CoNiInSb (Pmma, No. 51) (+3% biaxial strain in (100), no Poisson relaxation) was studied in DFT-LDA, where its calculated band gap equals 0.00 eV. Mg4Bi2N (I4/mmm, No. 139) was studied in r2SCAN meta-GGA, where its calculated band gap equals 0.00 eV. Experimentally, ZnGeAs2 (I-42d) at ambient pressure has a band gap of 1.15 eV. chalcopyrite ZnGeAs2 (I-42d) (at 0.5 GPa) was studied in r²SCAN0, where its calculated band gap equals 1.82 eV. Within r2SCAN meta-GGA, Sr2NiSi3 (P-62m, No. 189) (at the lattice parameters of Ba2NiSi3) is found to have a calculated band gap of 0.00 eV. Within HSE06 hybrid DFT, ScAgSe2 (C2/m, No. 12) is found to have a calculated band gap of 2.04 eV. Within DD-RSH-CAM, C4H5NO4Se (P-1) is found to have a calculated band gap of 6.03 eV. MgW5Se8 (F-43m) was studied in HSE06 hybrid DFT, where its calculated band gap equals 0.61 eV. Within HSE06 hybrid DFT, Zr4ZnCdO (P-1) is found to have a calculated band gap of 0.00 eV. Within HSE06 hybrid DFT, Sr2ZnN2O8 (C2/m) is found to have a calculated band gap of 5.00 eV. BaSrSc4O8 (P-31m) was studied in DFT (PBEsol), where its calculated band gap equals 4.14 eV. Cs4Pb4I3Cl9 (Pm, No. 6) (ε_biax = +3% in the (100) plane) was studied in HSE06 hybrid DFT, where its calculated band gap equals 3.40 eV. chalcopyrite BeSiN2 was studied in HSE06@PBE, where its calculated band gap equals 4.92 eV.